At the rev-vdW-DF2 level, Sn5O6 (#14) (under uniaxial strain of +3.6% in the [001] direction, other dimensions fixed) shows a mean electron mass of 0.73 m_e.
According to DFT-LDA, MgZn3SSe3 (#6) has a mean electron mass of 0.13 m_e.
According to r2SCAN meta-GGA, zinc metasilicate (ZnSiO3) (#44) has a mean electron mass of 0.36 m_e.
At the DFT (PBE) level, Ag5PS4Cl2 (Amm2) shows a mean electron mass of 0.23 m_e.
At the DFT (PBEsol) level, K4ZnAs2 (R-3m) shows a mean electron mass of 0.23 m_e.
According to DFT (PBE), Zr2O3Te (#25) has a mean electron mass of 0.44 m_e.
At the DFT (PBEsol) level, Hf3Sn3N8 (#146) shows a mean electron mass of 0.27 m_e.
At the r2SCAN meta-GGA level, rutile zinc fluoride (#136) shows a mean electron mass of 0.45 m_e.
According to DFT (PBEsol), TiGeSi2O8 (#71) has a mean electron mass of 0.97 m_e.
According to AM05, YIn2AlO6 (#146) (uniaxial strain ∥ [0001]: +0.8%) has a mean electron mass of 0.31 m_e.
According to DFT (PBEsol), Mg3ZnS3Se (#25) (ε_biax = -3% in the (001) plane) has a mean electron mass of 0.22 m_e.
At the DFT (PBEsol) level, Ta2O5 (Cmmm) (+1.5% uniaxial strain along [100]) (remark: doubtful) shows a mean electron mass of 0.39 m_e.
At the DFT (PBEsol) level, BST50 (BaSrTi2O6) (#6) (ε_biax = -0.8% in the (100) plane) shows a mean electron mass of 0.58 m_e.
According to DFT (PBEsol), rock-salt silver chloride (ε_biax = +0.5% in the (001) plane) has a mean electron mass of 0.25 m_e. In the lab, unstrained AgCl (Fm-3m) shows an electron mass of 0.302 m_e.
At the DFT (PBE) level, barium dititanate (BaTi2O5) (#12) (ε_biax = -1.5% in the (001) plane) shows a mean electron mass of 0.82 m_e.
At the RPBE level, ScAlO3 (R3c) shows a mean electron mass of 3.31 m_e.